Benchmark for C7H8CuIN2O2 (P-1)

### Volume
| source | value | notes |
|---|---|---|
| r2SCAN+rVV10 | 10.6 Å³/atom | calculated |
| measured | 11.41 Å³/atom | 296 K, diffraction |